Calculated properties

Ag2HgGeSe2Te2 [Fmm2], +1.5% uniaxial deformation along [100] by r2SCAN+D3(BJ)-ATM → atomic volume 29 Å^3/atom
Y3SbTe2 [P-3m1] by r2SCAN meta-GGA → atomic volume 30 Å^3/atom
ScSeF [C2/m], +2.25% biaxial strain in the (001) plane by vdW-DF → atomic volume 20 Å^3/atom
CaSnF6 [P312], at 4 GPa by r2SCAN meta-GGA → atomic volume 14 Å^3/atom
La4CuIn3 [Pmm2] by GGA-PBEsol → atomic volume 30 Å^3/atom
L10 MnPd [P4/mmm] by r2SCAN meta-GGA → atomic volume 15 Å^3/atom; vs experiment: volume = 14.84 Å³/atom (diffraction)
NbCo2Pt [Fm-3m] by SevenNet-0 (machine-learned potential) → atomic volume 14 Å^3/atom
AgAlSeTe [I2_12_12_1] by PBEsol+D3 → atomic volume 26 Å^3/atom
Zr2VC3 [I4/mmm] by r2SCAN+rVV10 → atomic volume 12 Å^3/atom
V4Si3Ge [R3] by HSE06 hybrid DFT → atomic volume 13 Å^3/atom
Cs5AgCl4 [I4/mmm], +0.8% uniaxial deformation along [001] by r2SCAN+SOC → atomic volume 45 Å^3/atom
Pd4Al3In5 [P-43m] by DFT-LDA → atomic volume 19 Å^3/atom